At the PBEsol level, chalcopyrite magnesium silicon arsenide shows a single-crystal elastic constant C13 of 53.21 GPa, a single-crystal elastic constant C33 of 68.07 GPa, a single-crystal elastic constant C44 of 40.99 GPa, a ν<sub>H</sub> of 0.311, a longitudinal wave velocity of the polycrystalline aggregate of 5.241 km/s and an aggregate shear-wave velocity V<sub>S</sub> of 2.744 km/s.

According to PBE, VNbC<sub>2</sub> [P4/mmm] has a single-crystal elastic constant C13 of 118.2 GPa, a single-crystal elastic constant C33 of 650.6 GPa, a single-crystal elastic constant C44 of 170.9 GPa, a ν<sub>H</sub> of 0.221, a longitudinal wave velocity of the polycrystalline aggregate of 9.140 km/s and an aggregate shear-wave velocity V<sub>S</sub> of 5.470 km/s.

At the r2SCAN level, TiTaC<sub>2</sub> [P4/mmm] shows a single-crystal elastic constant C13 of 125.2 GPa, a single-crystal elastic constant C33 of 671.0 GPa, a single-crystal elastic constant C44 of 210.6 GPa, a ν<sub>H</sub> of 0.200, a longitudinal wave velocity of the polycrystalline aggregate of 7.892 km/s and an aggregate shear-wave velocity V<sub>S</sub> of 4.833 km/s.

According to LDA, Na<sub>3</sub>ClI<sub>2</sub> [P-3m1] has a single-crystal elastic constant C13 of 19.34 GPa, a single-crystal elastic constant C33 of 35.67 GPa and a single-crystal elastic constant C44 of 17.88 GPa.

According to PBEsol, Cs2Cd2Br3F3 [R-3m] has a single-crystal elastic constant C13 of 26.39 GPa, a single-crystal elastic constant C33 of 60.50 GPa, a single-crystal elastic constant C44 of 18.06 GPa, a ν<sub>H</sub> of 0.293, a longitudinal wave velocity of the polycrystalline aggregate of 3.578 km/s and an aggregate shear-wave velocity V<sub>S</sub> of 1.937 km/s.

According to RPBE, TiMoN<sub>2</sub> [P-3m1] has a single-crystal elastic constant C13 of 156.1 GPa, a single-crystal elastic constant C33 of 718.9 GPa, a single-crystal elastic constant C44 of 228.5 GPa, a ν<sub>H</sub> of 0.218, a longitudinal wave velocity of the polycrystalline aggregate of 8.921 km/s and an aggregate shear-wave velocity V<sub>S</sub> of 5.354 km/s.

According to PBEsol, Ba<sub>2</sub>TiFeO<sub>6</sub> [P4/mmm] has a single-crystal elastic constant C13 of 106.1 GPa, a single-crystal elastic constant C33 of 287.4 GPa, a single-crystal elastic constant C44 of 124.0 GPa, a maximum local spin moment of 2.584 Bohr magnetons, a ν<sub>H</sub> of 0.230 and a longitudinal wave velocity of the polycrystalline aggregate of 6.861 km/s.

According to WC, LiPd [P-6m2] has a single-crystal elastic constant C13 of 37.22 GPa, a single-crystal elastic constant C33 of 138.7 GPa, a single-crystal elastic constant C44 of 22.25 GPa, a ν<sub>H</sub> of 0.322, a longitudinal wave velocity of the polycrystalline aggregate of 4.506 km/s and an aggregate shear-wave velocity V<sub>S</sub> of 2.309 km/s.

At the rVV10 level, PbAs<sub>2</sub>S<sub>2</sub>Te<sub>2</sub> [R-3m] shows a single-crystal elastic constant C13 of 25.47 GPa, a single-crystal elastic constant C33 of 47.06 GPa, a single-crystal elastic constant C44 of 22.02 GPa, a ν<sub>H</sub> of 0.257, a longitudinal wave velocity of the polycrystalline aggregate of 3.467 km/s and an aggregate shear-wave velocity V<sub>S</sub> of 1.984 km/s.

According to LDA, Zn<sub>6</sub>S<sub>2</sub>Se<sub>3</sub>Te [P3m1] has a single-crystal elastic constant C13 of 42.16 GPa, a single-crystal elastic constant C33 of 138.9 GPa, a single-crystal elastic constant C44 of 25.16 GPa, a ν<sub>H</sub> of 0.311, a longitudinal wave velocity of the polycrystalline aggregate of 4.604 km/s and an aggregate shear-wave velocity V<sub>S</sub> of 2.412 km/s.

According to PET-OMat-S (machine-learned potential), rutile GeO2 [P42/mnm] has a single-crystal elastic constant C13 of 145.8 GPa, a single-crystal elastic constant C33 of 490.1 GPa and a single-crystal elastic constant C44 of 133.7 GPa. Measurements on GeO2 (P42/mnm) find a C13 of 187.4 GPa (single crystal, ultrasonics), a C33 of 599.4 GPa (single crystal, ultrasonics) and a C44 of 161.5 GPa (rutile structure, 298 K).

At the PBE level, HfWC<sub>2</sub> [P4/mmm] (with the lattice vectors of HfTiC<sub>2</sub>) shows a single-crystal elastic constant C13 of 107.4 GPa, a single-crystal elastic constant C33 of 651.6 GPa, a single-crystal elastic constant C44 of 172.8 GPa, a ν<sub>H</sub> of 0.223, a longitudinal wave velocity of the polycrystalline aggregate of 6.253 km/s and an aggregate shear-wave velocity V<sub>S</sub> of 3.732 km/s.